Calculated properties

GGA-PBEsol gives LuAsS2 (Cm) a bulk modulus of 36 GPa.
GGA-PBEsol gives Sc2InYN4 (P4mm) (remark: without LO-TO splitting) a highest zone-center phonon of 607 cm⁻¹.
HSE gives AgAu2In (P4/mmm) a volume of 18.6 Å³ per atom.
r2SCAN+rVV10 predicts that Ba2Ca4HfO8 (I4/mmm) has an electron effective mass of 0.61 electron masses.
r2SCAN+D3(BJ)-ATM gives FrRb3I4 (Cmmm) (remark: without LO-TO splitting) a highest zone-center phonon of 85 cm⁻¹.
revTPSS predicts that SrHgAsH (P3m1) has a hole mass (harmonic mean over directions) of 0.350 m_e.
RPA@r2SCAN gives VRuGe (P-6m2) a formation energy of -0.25 eV per atom.
Experiment gives Ni2SiO4 (Pnma) an ordered moment of 2.03 μB (for Ni, 2 K, neutron powder diffraction). LDA+U gives Ni2SiO4 (Fd-3m) a largest spin moment on one atom of 1.753 μB.
GGA-PBEsol predicts that LiAgTa2O6 (R3) (remark: without LO-TO splitting) has a highest zone-center phonon of 900 cm⁻¹.
LDA gives Cr2MoFe (Fm-3m) (on the lattice of V2MoFe) a theoretical band gap of 0.00 eV.
r²SCAN predicts that TaAg3 (P-6m2) has a density of states within about 0.2 eV of the Fermi level of 0.435 states/eV per atom, a mean Fermi velocity of 6.748 10⁵ m/s, a Drude plasma energy (mean over directions) of 6.016 eV, a Drude plasma energy (in the basal plane) of 6.839 eV, a Drude plasma energy (along c) of 3.879 eV and a resistivity times mean free path, ρλ (mean over directions) of 11.28 10⁻¹⁶ Ω m².
Experiment gives Ru (P63/mmc) a volume of 13.57 Å³/atom (diffraction). vdW-DF3-opt2 gives hexagonal close-packed Ru a volume of 13.5 Å³ per atom.
PET-MAD-S 1.6 (machine-learned potential) gives ordered WSi0.5Ge1.5 (Amm2) a bulk modulus of 182 GPa.
r²SCAN predicts that Cs3RbPd2Te4 (C2) has a mean distance from Te to its 2 nearest neighbours of 2.676 Å.
HSE gives Al2PAs (P3m1) (at 0.5 GPa) a theoretical smallest direct gap of 2.784 eV.
As measured, CuAlSe2 (I-42d) has a volume of 21.54 Å³/atom (diffraction). r²SCAN gives CuAlSe2 (P3m1) a volume of 21.9 Å³ per atom.
r²SCAN predicts that Sc2P (P4/nmm) (on the lattice of Sc2As) has a phonon-limited resistivity at 300 K of 53.8 μΩ cm.
MACE-MPA-0 (machine-learned potential) gives Mg3Pd2In (P4/mmm) a lowest optical phonon at the zone centre (negative if imaginary) of 61.96 cm⁻¹.
r2SCAN+rVV10 gives CoC2N2SeS (Cm) a lowest optical phonon at the zone centre (negative if imaginary) of 102.3 cm⁻¹.
GGA-PBEsol gives CsLuSeTe (R3m) a hole mass (harmonic mean over directions) of 0.322 m_e, a shear modulus (Hill average) of 21.36 GPa, a Young's modulus (Hill average) of 53.25 GPa, an elastic constant C11 of 62.33 GPa and an elastic constant C12 of 16.98 GPa.
GGA-PBEsol predicts that Cd5SSe4 (I-4m2) has an elastic Debye temperature of 188.5 K.
HISS gives Ga2AlInAs3Sb (Cm) a hole mass (harmonic mean over directions) of 0.164 m_e and an energy of mixing from Ga2Al2As3Sb and Ga2In2As3Sb in the Fmm2 structure of -1.167 meV/atom.
GW (G₀W₀@HSE06) predicts that TlInSeCl6 (I-4) has a theoretical band gap of 3.95 eV.
r2SCAN+SOC gives Zr3NbSi4 (Pm) a density of states within about 0.2 eV of the Fermi level of 0.390 states/eV per atom.